Computed values

With HSE06+D3, we obtain for hafnium dioxide (P6_3/mmc, No. 194) a calculated minimum direct energy gap of 3.44 eV, a calculated band-gap energy (incl. SOC) of 2.50 eV, a ρ of 9.33 g/cc and an energy above the lowest-energy combination of other phases of 907 meV atom⁻¹. In experiments on HfO2 (monoclinic, P21/c), the smallest direct gap is 5.61 eV (powder, 300 K, diffuse reflectance). In experiments on HfO2 (phase not stated), the band gap is 5.5 eV (approximate) and the density is 10 g/cm³.
Calculations on Ag2Nb2WO8F2 (Pc, No. 7) with r2SCAN yield a calculated minimum direct energy gap of 1.80 eV and a calculated band-gap energy (incl. SOC) of 1.66 eV.
Calculations on ordered Sr0.5Ca0.5TiO3 (R3, No. 146) with HSE06 yield a calculated minimum direct energy gap of 4.23 eV, a ρ of 4.57 g/cc and an energy above the lowest-energy combination of other phases of 14 meV atom⁻¹.
With HSE06, we obtain for NaBaAgSiO4 (P-42c) a calculated minimum direct energy gap of 3.14 eV and a calculated band-gap energy (incl. SOC) of 3.13 eV.
Calculations on InAsS4 (I-4, No. 82) with HSE06+D3 yield a calculated minimum direct energy gap of 3.38 eV, a calculated band-gap energy (incl. SOC) of 2.96 eV, a ρ of 3.63 g/cc and an energy above the lowest-energy combination of other phases of 83 meV atom⁻¹.
Calculations on Zn4PSeSCl (I-4, No. 82) with HSE06 yield a calculated minimum direct energy gap of 2.67 eV and a ρ of 4.14 g/cc.
With HSE06, we obtain for CsHfON (I2_12_12_1, No. 24) a calculated minimum direct energy gap of 3.00 eV.
Calculations on Ba2AgPb2AsTe3 (P-6m2, No. 187) with r2SCAN+rVV10 yield a calculated minimum direct energy gap of 0.95 eV.
Calculations on ordered Hf0.5Ti0.5O2 (P2/c, No. 13) with HSEsol yield a calculated minimum direct energy gap of 5.14 eV, a ρ of 7.89 g/cc and an energy above the lowest-energy combination of other phases of 13 meV atom⁻¹. When Hf0.5Ti0.5O2 (Pbcn) is measured, the density is 7.21 g/cm³.
Calculations on K2Li2Zn3S5 (I-4) with HSE06 yield a calculated minimum direct energy gap of 3.73 eV.
Calculations on sulvanite (Cu3VS4) with r2SCAN yield a calculated minimum direct energy gap of 1.53 eV.
Calculations on Sr3Sc4O9 (R3) with HSE06 yield a calculated minimum direct energy gap of 5.40 eV.